Calculated properties

Crystal, Space group, Case, experimental value, Method, Remark, Result
AgAlSiTe4, I-4, -, -, PET-MAD-S 1.6+D3(BJ) (machine-learned potential), -, volume 30.1 Å³ per atom
SrCuIn₂Sn, I4mm, -, -, DFT (PBEsol), -, bulk modulus 54 GPa
Sc4InAl, P-6m2, -, -, MACE-MPA-0 (machine-learned potential), -, bulk modulus 68 GPa
BaLaAu₂Sn₂, P-3m1, -, -, DFT (PBEsol), without LO-TO splitting, highest zone-center phonon 156 cm⁻¹
YO₂, C2/m, on the lattice of LuO2, -, hybrid DFT (HSE06), -, calculated band gap 5.87 eV
Gd₂MnCo₂, Immm, -, -, DFT (PBEsol), -, volume 17.2 Å³ per atom
ordered Mg₀.₅Cd₀.₅Se, P1, -, -, DFT (PBEsol), -, volume 26.4 Å³ per atom
Ba₂LaRuO₆, R-3, -1.5% biaxial strain in the (0001) plane, -, DFT (r2SCAN), not the ground state, lowest optical phonon at the zone centre (negative if imaginary) -50.43 cm⁻¹
PbB₂ZrSO₅, P1, -, -, SevenNet-l3i5 (machine-learned potential), -, transverse speed of sound in a polycrystal 2.346 km/s; elastic Debye temperature 319.4 K
NaAsSe2, R-3m, -, "NaAsSe2 (Pc): volume 25.47 Å³/atom (100 K, diffraction)", PET-OMat-S (machine-learned potential), -, volume 23.7 Å³ per atom
Cd₂Zn₂SeS₃, C2, -, -, DFT (LDA), doubtful: it includes the strain energy of another functional's geometry, formation energy -0.72 eV per atom
CsK₂I₃, P-3m1, -, -, WC, without LO-TO splitting, highest zone-center phonon 122 cm⁻¹
CrTiSi₃C₅, P3m1, -, -, optB88-vdW, -, formation energy -0.04 eV per atom
K2NiF4-type Sr₂VO₄, -, -, -, DFT (LDA), doubtful: it includes the strain energy of another functional's geometry, formation energy -3.16 eV per atom
InGa₂N₃, P3m1, +2.4% biaxial strain in the (0001) plane, -, DFT (PBEsol), -, calculated band gap 0.40 eV
Ga₃AlNAs₃, Pm, -, -, r2SCAN+D3(BJ), -, volume 18.9 Å³ per atom
ScBr₃ (scandium bromide), R-3, -, "optical gap 3.5 eV (p to d band edge, approximate, optical absorption)", GW (G0W0@HSE06), -, calculated band gap 5.74 eV
La3O4Br, P4/mmm, -, -, SG4, -, shear modulus (Hill average) 20.73 GPa; Young's modulus (Hill average) 55.28 GPa; elastic constant C11 147.9 GPa; elastic constant C12 49.84 GPa; elastic constant C13 21.14 GPa
RbHS (rubidium hydrosulfide), P2₁/m, +1.5% biaxial strain in the (010) plane, -, DFT (PBEsol), -, "energy relative to the unstrained cell 0.674 meV/atom; mean in-plane stress, positive in tension 0.280 GPa"
PtPd₂Au, P4/mmm, -, -, EAM (force field), without LO-TO splitting, highest zone-center phonon 189 cm⁻¹
InGa₃Te₂Se₂, R3m, +0.5% biaxial strain in the (0001) plane, -, HSE06+D3(BJ), -, calculated band gap 0.73 eV
MgZn₃Se₃Te, Amm2, -, -, hybrid DFT (HSE06), -, calculated band gap 2.16 eV
In2Al2N3Sb, Pm, +1.5% biaxial strain in the (100) plane, -, DFT (r2SCAN), -, "density of states within about 0.2 eV of the Fermi level 0.110 states/eV per atom; energy relative to the unstrained cell 4.700 meV/atom; mean in-plane stress, positive in tension 3.057 GPa"
Rb₂InLuS₄, P2/m, -, -, DFT (LDA), doubtful, electron effective mass 0.22 electron masses
AlGa4PAs4, R3m, at 2 GPa, -, evGW0@r2SCAN, -, calculated band gap 2.04 eV
SbInF₆, R-3, -, -, WC, -, calculated smallest direct gap 3.538 eV
In₂Ga₂PAs₃, R3m, -, -, PET-OMAD-S (machine-learned potential), -, lowest optical phonon at the zone centre (negative if imaginary) 35.51 cm⁻¹
RbPbIrH₆, F-43m, -, -, DFT (PBEsol), -, volume 13.2 Å³ per atom
BaTi₂P₂, I4/mmm, -, -, PET-OMat-S (machine-learned potential), without LO-TO splitting, highest zone-center phonon 358 cm⁻¹
ZrSSe, C2/m, -, -, optPBE-vdW, -, volume 25.9 Å³ per atom
Mg₂CdHgTe₄, I-4, -, -, PBEsol+D3, -, volume 33.2 Å³ per atom
ScRuP, P-62m, -, -, hybrid DFT (HSE06), -, volume 14.7 Å³ per atom